Computed values

TiSiC2 (P3m1), -3% uniaxial strain along [0001], other dimensions held
functional: r2SCAN
mean electronic relative permittivity: 11.20
long-wavelength refractive index (mean over directions): 3.346

trigonal NbAlN₂ (P-3m1, No. 164), -1.2% (0001) biaxial strain
functional: PBE
density of states within about 0.2 eV of the Fermi level: 0.246 states/eV per atom
energy relative to the unstrained cell: 5.581 meV/atom
mean in-plane stress, positive in tension: -7.849 GPa

α-NaOH
functional: PBEsol
formation energy: -1.36 eV per atom
lab value: formation enthalpy = -426.6 kJ/mol, or -1.474 eV/atom (α, 298 K)

monoclinic RuCo (C2/m, No. 12), uniaxial [010] strain of +0.75%
functional: PBE
longest distance from Co to its first shell of neighbours: 2.667 Å
mean transverse strain: -0.212 %

monoclinic BaSrHfZrO₆ (P2/m, No. 10), at 2 GPa
functional: HSE06@PBE
computed band gap: 5.20 eV

monoclinic Pd₂Ni₂GeSi₃ (Pm, No. 6)
functional: PBE
density of states within about 0.2 eV of the Fermi level: 0.337 states/eV per atom

tetragonal Zr₂CN (P4/mmm, No. 123)
functional: PBE
density: 6.870 g/cm³
mean distance to the nearest neighbour: 2.327 Å
lattice constant a: 3.290 Å
lattice constant c: 4.654 Å
mean distance from the Zr site to its 6 nearest neighbours: 2.327 Å

hexagonal WMoS₂Se₂ (P-6m2, No. 187)
functional: PET-OMAD-S+D3(BJ) (machine-learned potential)
elastic constant C44: 28.54 GPa

monoclinic ScInN₂ (C2/m, No. 12), uniaxial [001] strain of +0.8%
functional: PBE
volume: 12.4 Å³ per atom

trigonal MoNbN (P3m1, No. 156)
functional: PBE
density of states within about 0.2 eV of the Fermi level: 0.642 states/eV per atom
mean Fermi velocity: 5.302 10⁵ m/s

MgCr2Se4 (Fd-3m), at 5 GPa
functional: PBE
net magnetic moment: 0.86 μB per atom

tetragonal GeCdS₂ (P4/mmm, No. 123)
functional: rVV10
bulk modulus: 68 GPa

rhombohedral Al₂PAs (R3m, No. 160), uniaxial [0001] strain of -1.5%
functional: GFN1-xTB (tight binding)
volume: 21.3 Å³ per atom

hexagonal Li3Sb (P63/mmc)
functional: PBE
computed smallest direct gap: 1.894 eV
lab value: Li3Sb (Fm-3m): smallest direct gap = 3.1 eV (film, optical)

Al₂SeS, two-dimensional structure, ε_biax = +0.75% in plane
functional: PBE+D3
electron affinity: 3.98 eV

tetragonal EuTiO₃ (I4/mcm, No. 140)
functional: LDA
largest spin moment on one atom: 6.454 μB

rhombohedral In₆GaSbAs₆ (R3m, No. 160)
functional: PET-OMat-S (machine-learned potential)
elastic constant C44: 22.69 GPa
Poisson's ratio (Hill average): 0.271
Vickers hardness (empirical estimate): 3.914 GPa
longitudinal speed of sound in a polycrystal: 3.943 km/s
transverse speed of sound in a polycrystal: 2.210 km/s
elastic Debye temperature: 236.4 K

cubic Zr₃Sn (Fm-3m, No. 225), uniaxial [111] strain of +1.5%
functional: PBEsol
lattice constant a: 7.007 Å
density: 7.579 g/cm³
mean distance to the nearest neighbour: 3.018 Å
shortest distance from Sn to its first shell of neighbours: 3.026 Å
longest distance from Sn to its first shell of neighbours: 3.057 Å
mean transverse strain: -0.421 %

HfTiS₆, two-dimensional structure, ε_biax = -2% in plane
functional: PBEsol
remark: doubtful
ionization potential: 5.51 eV

tetragonal ZrSiO₄ (P4/nbm, No. 125), under +3% shear between [100] and [001]
functional: rigid-ion Morse (force field)
energy relative to the unstrained cell: 3.558 meV/atom
shear stress: 3.845 GPa

tetragonal Ca₂TiVO₆ (P4/mmm, No. 123), at 4.5 GPa
functional: CHGNet 0.3.0 (machine-learned potential)
volume: 11.3 Å³ per atom

trigonal HfGeSn₃S₅Se₅ (P3m1, No. 156), lattice fixed to that of HfZrSn₃S₅Se₅
functional: r2SCAN+rVV10
computed band gap: 0.37 eV

rutile MgF2 (P42/mnm), started as Pnnm
functional: PBEsol
remark: doubtful: it includes the strain energy of another functional's geometry
energy relative to the rutile structure: -0.02 meV/atom

Al6P2As3Sb (Cm)
functional: HSE06
computed smallest direct gap: 2.068 eV